DFT results

Q: What does MS-B86bl give for PtPd$_2$Ta (space group P4/mmm)?
A: The mean atomic volume is 15.2 Å3/atom.

Q: What does optB88-vdW give for La4Sb2S3 (space group P-3m1)?
A: The mean atomic volume is 32.2 Å3/atom.

Task: estimate the DFT (r2SCAN) result for ordered CdGe$_{0.5}$Sn$_{1.5}$Se$_3$ (space group C2/m).
Answer: mean atomic volume 25.0 Å3/atom

Task: estimate the DFT (r2SCAN) result for ordered Al$_{0.2}$Sc$_{0.6}$Ga$_{0.2}$N (space group R3m).
Answer: mean atomic volume 10.4 Å3/atom

Task: estimate the DFT (r2SCAN) result for wurtzite SiC.
Answer: mean atomic volume 10.3 Å3/atom
In experiments on it, the volume is 10.34 Å³/atom (diffraction).

Q: What does DFT-PBEsol give for ThCs$_2$I$_2$Br$_4$ (space group C2/m)?
A: The mean atomic volume is 40.7 Å3/atom.

Q: What does r²SCAN+D4 give for Mg4ZnS3Se2 (space group Cm)?
A: The mean atomic volume is 23.1 Å3/atom.

Q: What does DFT (r2SCAN) give for rhombohedral FeLaO$_3$ (space group R-3c) ([0001] axis strained uniaxially by -3%)?
A: The mean atomic volume is 12.0 Å3/atom.
Measurements on unstrained FeLaO3 (Pnma) find a volume of 12.10 Å³/atom (50 K, diffraction).

Q: What does DFT (r2SCAN) give for ordered Ta$_{0.25}$Nb$_{0.75}$Mo (space group Pmmm)?
A: The mean atomic volume is 16.7 Å3/atom.

Q: What does hybrid DFT (HSE06) give for In$_3$HfN$_4$ (space group Pm-3m) (-0.8% equibiaxial strain in (110))?
A: The mean atomic volume is 12.6 Å3/atom.

Task: estimate the vdW-DF-cx result for ZnPt$_2$Mo (space group P4/mmm).
Answer: mean atomic volume 14.6 Å3/atom

Q: What does DFT (r2SCAN) give for TaWTiC3 (space group R3)?
A: The mean atomic volume is 10.9 Å3/atom.

Q: What does MACE-MPA-0 (machine-learned potential) give for Mg2Cd4SeSTe4 (space group Cm)?
A: The mean atomic volume is 33.0 Å3/atom.

Q: What does rVV10 give for Bi$_2$Te$_5$ (space group C2/m)?
A: The mean atomic volume is 36.7 Å3/atom.

Q: What does r²SCAN+SOC give for La$_3$AsPSe (space group C2/c)?
A: The mean atomic volume is 28.7 Å3/atom.

Q: What does r²SCAN+D3(BJ)-ATM give for SrLa2TiO6 (space group C2/m)?
A: The mean atomic volume is 14.4 Å3/atom.

Task: estimate the AM05 result for AuAg$_2$Na$_3$F$_6$ (space group C2/m).
Answer: mean atomic volume 15.5 Å3/atom

Task: estimate the HSE06+D3(BJ) result for RhO$_2$F$_6$ (space group P-1) (P = 2 GPa) (remark: doubtful: the cell isn't fully relaxed).
Answer: mean atomic volume 12.4 Å3/atom
Measurements on RhO2F6 (P-1) at ambient pressure find a volume of 12.90 Å³/atom (diffraction).

Task: estimate the DFT-PBEsol result for Co$_2$Ti$_3$Ta (space group Fmm2).
Answer: mean atomic volume 14.4 Å3/atom

Task: estimate the HSE03 result for In$_2$La$_4$O (space group I4/mmm).
Answer: mean atomic volume 30.3 Å3/atom

Task: estimate the DFT (r2SCAN) result for In$_2$Ni$_3$Se$_2$ shandite (P = 4 GPa).
Answer: mean atomic volume 16.4 Å3/atom

Task: estimate the HSE06+D3(BJ) result for I$_4$BrF$_3$ (space group Imm2).
Answer: mean atomic volume 30.2 Å3/atom

Task: estimate the DFT (r2SCAN) result for ordered AlP$_{0.25}$As$_{0.75}$ (space group Amm2).
Answer: mean atomic volume 22.3 Å3/atom

Q: What does r²SCAN+D3(BJ) give for Al2S3 (space group C2/m)?
A: The mean atomic volume is 22.3 Å3/atom.

Q: What does hybrid DFT (HSE06) give for SnPd$_5$ (space group C2/m)?
A: The mean atomic volume is 15.6 Å3/atom.

Task: estimate the DFT (r2SCAN) result for Fe2CoGe (space group P4/mmm) (+0.5% biaxial strain in the (100) plane).
Answer: mean atomic volume 12.3 Å3/atom

Q: What does MS-PBEl give for BiNa$_2$Cs (space group R-3m)?
A: The mean atomic volume is 43.8 Å3/atom.

Q: What does DFT (r2SCAN) give for Sc$_4$Sb$_3$Se (space group Cmmm)?
A: The mean atomic volume is 24.2 Å3/atom.

Task: estimate the hybrid DFT (HSE06) result for CdAs2 (space group I4122) (-0.8% uniaxial strain along [001]).
Answer: mean atomic volume 25.4 Å3/atom

Q: What does r²SCAN+D3(BJ)+SOC give for Mo$_2$HfCN$_2$ (space group I4mm)?
A: The mean atomic volume is 10.9 Å3/atom.

Task: estimate the r²SCAN+SOC result for KFrF$_2$ (space group R-3m) (-3.6% equibiaxial strain in (0001)).
Answer: mean atomic volume 22.8 Å3/atom

Task: estimate the PBEsol+U result for wurtzite ZnSe (space group P63mc) (+1% uniaxial strain along [11-20]).
Answer: mean atomic volume 22.6 Å3/atom
Experimentally, unstrained ZnSe (P63mc) has a volume of 22.39 Å³/atom (diffraction).